DFT results

* PtS2 (platinum disulphide) (P-3m1, no. 164), biaxial ε∥ = +2%, (0001) plane: MACE-MPA-0+D3(BJ) (machine-learned potential) (remark: without LO-TO splitting) highest phonon wavenumber at q = 0 (without LO–TO splitting) 315 1/cm; vs measured: PtS2 (P-3m1): highest zone-centre phonon = 343 cm⁻¹ (film, Raman)
* HfB2 (P6/mmm), on the lattice of NbB2: DFT-PBE (remark: without LO-TO splitting) highest phonon wavenumber at q = 0 (without LO–TO splitting) 830 1/cm